According to HSE06, YNaO2 in C2/c has a computed minimum direct band gap of 5.97 eV. At the HSE06 level, ThGe2O6 in C2/m shows a computed minimum direct band gap of 5.74 eV. According to HSE06, NiKPS4 in I4/mcm has a computed minimum direct band gap of 3.02 eV. According to r2SCAN, MnN2 in C222 has a computed minimum direct band gap of 1.09 eV. At the HSE06 level, LiLu2NbO6 in R3 shows a computed minimum direct band gap of 5.65 eV and a theoretical density of 7.05 g/cm³. At the r2SCANh level, LiNa2K3TeO6 in Cc shows a computed minimum direct band gap of 4.06 eV, a computed Eg (with SOC) of 4.03 eV, a theoretical density of 3.55 g/cm³ and a signed distance to the hull of all other phases (positive above) of -13 meV atom⁻¹. At the PBE0 level, CdLuNaF6 in P3 shows a computed minimum direct band gap of 8.14 eV and a theoretical density of 6.57 g/cm³. Measurements on Hf3N4 (I-43d) find a band gap of 2.05 eV (soft X-ray absorption and emission spectroscopy). According to PBE, Hf3N4 in P2/m has a computed minimum direct band gap of 2.33 eV. At the r2SCAN+rVV10 level, Ru2K4H7P4O18 in P2_1/c shows a computed minimum direct band gap of 0.52 eV. At the HSE06 level, MgKAs in P4/nmm shows a computed minimum direct band gap of 2.06 eV. According to r2SCAN+U, MnCdOF2 in Cmcm has a computed minimum direct band gap of 1.37 eV. At the PBE level, NaBaGdTe3 in Cmcm shows a computed minimum direct band gap of 0.77 eV. According to HSE06, Mg2GeTeBr4 in P3m1 has a computed minimum direct band gap of 2.04 eV. According to HSE06, Sn3La6I2Cl4 in P-3m1 has a computed minimum direct band gap of 0.90 eV. At the HSE06 level, MgS in Pm-3n shows a computed minimum direct band gap of 4.07 eV. At the r2SCAN+rVV10 level, NiVO3 in Pnma shows a computed minimum direct band gap of 0.84 eV. At the HSE06 level, RbGeClF2 in P2_1/m shows a computed minimum direct band gap of 4.48 eV. At the HSE06 level, LiHB2O4 in Pc shows a computed minimum direct band gap of 8.72 eV. At the r2SCAN+rVV10 level, K2P2S6 in Immm shows a computed minimum direct band gap of 1.91 eV. At the r2SCAN+rVV10 level, Li2SrI4 in I-42m shows a computed minimum direct band gap of 3.89 eV. In experiments on CuScS2 (P3m1), the smallest direct gap is 2.3 eV (optical absorption). According to r2SCANh, CuScS2 in P3m1 has a computed minimum direct band gap of 2.47 eV, a theoretical density of 3.94 g/cm³ and a signed distance to the hull of all other phases (positive above) of -28 meV atom⁻¹. At the HSE06 level, CuLuSe2 in P2_1/c shows a computed minimum direct band gap of 1.88 eV. At the PBE level, CrFe2O6 in I2_12_12_1 shows a computed minimum direct band gap of 0.39 eV. At the HSE06 level, GeO2H2 in P-3m1 shows a computed minimum direct band gap of 3.78 eV.